Simulation summary

Compound  Symmetry  lab value  Functional  Average volume per atom [Å^3/atom]
CsBSe$_3$  Cc, no. 9  CsBSe3 (P21/c): volume = 28.56 Å³/atom (diffraction)  r2SCAN+rVV10  28
LaCo$_2$  R3m, no. 160  -  r2SCAN meta-GGA  17
Pd$_9$Cu$_2$Ag  P4/mmm, no. 123  -  r2SCAN meta-GGA  15
K3NaPu2O9  #164  -  r2SCAN meta-GGA  15
C9H10EuN3O9  P-1  -  r2SCAN+rVV10  10
Ti$_3$IrC  Imma, no. 74  -  r2SCAN meta-GGA  14
La$_3$Mg  Imm2, no. 44  -  r2SCAN meta-GGA  34
ZrF4·3H2O  P21/c  ZrH6O3F4 (P-1): volume = 9.37 Å³/atom (diffraction)  r2SCAN+rVV10  9